Simulation summary

According to r2SCAN+rVV10, BaSr2Mn2O8 (R3m, no. 160) has a mean atomic volume of 14.2 A^3/atom.
According to LDA, indium(I) chloride (InCl) (Cmcm, no. 63) has a mean atomic volume of 26.2 A^3/atom. In experiments on InCl (P213), the volume is 29.56 Å³/atom (diffraction).
At the MS-PBEl level, NiAl2 (Immm, no. 71) shows a mean atomic volume of 14.3 A^3/atom.
According to PET-OMat-S (machine-learned potential), Ti2CdN (Cmcm, no. 63) has a mean atomic volume of 14.4 A^3/atom.
According to r2SCAN+rVV10, Ti3Fe3Ir3In2Ga (Imm2, no. 44) has a mean atomic volume of 14.1 A^3/atom.
At the GGA-PBEsol level, RbBaAs (F-43m, no. 216) shows a mean atomic volume of 40.3 A^3/atom.
According to HSE06, CuAgHgSiTe4 (I-4, no. 82) has a mean atomic volume of 29.9 A^3/atom.
At the LDA level, manganese metal (Mn) (R-3m, no. 166) (-2% (0001) biaxial strain) shows a mean atomic volume of 9.8 A^3/atom. Experimentally, unstrained Mn (I-43m) has a volume of 12.20 Å³/atom (diffraction).
At the r²SCAN level, Rb2Li2SrP2 (R-3m) shows a mean atomic volume of 33.9 A^3/atom.
At the PET-OMat-S (machine-learned potential) level, AlBN2 (P-4m2, no. 115) (at 5 GPa) shows a mean atomic volume of 8.0 A^3/atom.
According to HSE06, AgGaCl3Br (P1, no. 1) has a mean atomic volume of 33.6 A^3/atom.
According to MACE-MPA-0 (machine-learned potential), NbAl (P6_3/mmc, no. 194) has a mean atomic volume of 17.3 A^3/atom.
At the rMS-RPBEl level, WC-type niobium mononitride (P-6m2, no. 187) shows a mean atomic volume of 10.9 A^3/atom. As measured, it has a volume of 10.44 Å³/atom (diffraction).
According to r²SCAN, nickel trialuminide (NiAl3) (C2/m, no. 12) has a mean atomic volume of 13.8 A^3/atom.
According to LDA, Sc2InAlGaN5 (Cm, no. 8) has a mean atomic volume of 10.4 A^3/atom.
According to r²SCAN, CrFe2Si (I4/mmm, no. 139) (remark: doubtful) has a mean atomic volume of 10.7 A^3/atom.
At the SevenNet-0 (machine-learned potential) level, Hf2Ti2C3 (I4/mmm, no. 139) shows a mean atomic volume of 13.0 A^3/atom.
According to rSCAN, NbRuBi (F-43m, no. 216) has a mean atomic volume of 20.5 A^3/atom.
At the PET-MAD-S 1.6 (machine-learned potential) level, SrLaZn2Sb2 (P-3m1) shows a mean atomic volume of 27.4 A^3/atom.
According to GGA-PBEsol, RuSn (P2_13, no. 198) has a mean atomic volume of 16.9 A^3/atom.
At the AM05 level, D1a WNi4 (uniaxial strain ε = +2.4% along [110]) shows a mean atomic volume of 11.3 A^3/atom. Measurements on unstrained WNi4 (I4/m) find a volume of 11.67 Å³/atom (diffraction).
At the GGA-PBEsol level, wolframite-type indium niobate (at 4 GPa) shows a mean atomic volume of 11.8 A^3/atom. As measured, InNbO4 (P2/c) at ambient pressure has a volume of 11.96 Å³/atom (diffraction).
According to GGA-PBEsol, Mo3Rh2Co (P-6m2, no. 187) (at 2 GPa) has a mean atomic volume of 13.7 A^3/atom.
According to HSE06, SrIr5 (P6/mmm, no. 191) has a mean atomic volume of 17.6 A^3/atom.
According to SOGGA11-X, Cs3KI4 (Cmmm, no. 65) has a mean atomic volume of 55.0 A^3/atom.
According to WC, CsNCO (R3m, no. 160) has a mean atomic volume of 26.7 A^3/atom.
According to GGA-PBEsol, TlHF2 (R-3m, no. 166) has a mean atomic volume of 19.3 A^3/atom.
At the HSE06+D3(BJ) level, Sn2TeSe4S2 (C2, no. 5) shows a mean atomic volume of 24.2 A^3/atom.
At the LDA level, CsMgAs (P4/nmm) shows a mean atomic volume of 28.5 A^3/atom.
At the GGA-PBEsol level, Li2Sn2BrCl5 (P1, no. 1) shows a mean atomic volume of 24.7 A^3/atom.
According to LDA, galena (lead(II) sulfide) (Fm-3m, no. 225) has a mean atomic volume of 25.0 A^3/atom. In the lab, it shows a volume of 26.06 Å³/atom (250 K, diffraction).
According to HSE06, Ge2ClF5 (I4mm, no. 107) has a mean atomic volume of 18.4 A^3/atom.